HSE gives BiHfSe in C2/m a calculated band gap of 0.00 eV.

HSE predicts that C₄H₄O₄ in P2₁/c, monoclinic has a calculated band gap of 4.45 eV.

HSE gives RhPS in Pca21 a calculated band gap of 2.19 eV.

HSE predicts that Ce₄UN₅ in I4/mmm, tetragonal has a calculated band gap of 0.00 eV.

HSE gives ZnICl in Cmmm, orthorhombic a calculated band gap of 4.21 eV.

HSE predicts that HgAl2O4 in I-4 has a calculated band gap of 3.02 eV.

Experimentally, Ba3GeO (Pnma) has an optical gap of 0.58 eV (at an unstated temperature, by diffuse reflectance, on a polycrystal). r2SCAN+rVV10 predicts that Ba₃GeO in I4/mcm, tetragonal has a calculated band gap of 0.17 eV.

HSE predicts that NaH2Cl3 in P21/m has a calculated band gap of 6.65 eV.

HSE gives CsUBr₆ in R3̄m, rhombohedral a calculated band gap of 2.58 eV.

HSE gives ZrF₄ in Ccce, orthorhombic a calculated band gap of 7.87 eV.

GW (G0W0@r2SCAN) predicts that AgNO₂ in Imm2, orthorhombic has a calculated band gap of 3.26 eV.

r²SCAN gives Ni₃Zn in Pmmn, orthorhombic a calculated band gap of 0.00 eV.

r²SCAN predicts that PtCu₄Ga in P3̄m1, trigonal has a calculated band gap of 0.00 eV.

Experiment gives AsS (α-realgar, P21/c) a band gap of 2.4 eV. HSE predicts that AsS in Pbcn has a calculated band gap of 1.21 eV.

HSE gives CaPb₂S₃ in Immm, orthorhombic a calculated band gap of 1.73 eV.

HSE gives La3GdCu2O8 in P4mm a calculated band gap of 2.18 eV.